DFT results

Compound	Space group	System	Theory	Calculated band gap [eV]	experimental value
Zr4GaSiC2	#187	-	HSE	0.00	-
B2 CoGa	Pm-3m	-	SG4	0.00	-
β-MgAgSb	-	(100) in-plane biaxial strain of +1.5%	GGA-PBEsol	0.00	unstrained MgAgSb (I-4c2): band gap 0.16 eV (estimate from experiment)
In5AlAs6	#25	-	HSE	0.70	-
CsYSe2	R-3m	on the lattice of CsLaSe2	HSE03	2.78	-
tetragonal GeO2	-	(110) in-plane biaxial strain of +2%	TASK	2.58	unstrained GeO2 (rutile, P42/mnm): band gap 4.6 eV
MgPb2S3	Immm	-	HSE	1.17	-
Ta2NbV3	R-3m	-	HSE	0.00	-
Au2CrO2	#164	(0001) in-plane biaxial strain of +1%	HISS	0.00	-
α-Ge3N4	-	(11-20) in-plane biaxial strain of +2.4%	HSEsol	3.48	-
RbN3	#166	-	GGA-PBEsol	4.12	-
CsYHgBr6	#149	external pressure of 3 GPa	r2SCAN+D3(BJ)	2.34	-
TiMoSi4C6	#25	-	HSE12s	0.00	-
HfTiTaSn	#99	-	GGA-PBEsol	0.00	-
rutile SnO2	-	-3% biaxial strain in (110), no Poisson relaxation	RS-DDH	4.20	unstrained SnO2 (P42/mnm): band gap 3.47 eV (298 K)
Cd2GeO4	#121	-	evGW0@r2SCAN	3.47	Cd2GeO4 (amorphous): optical gap 3.4 eV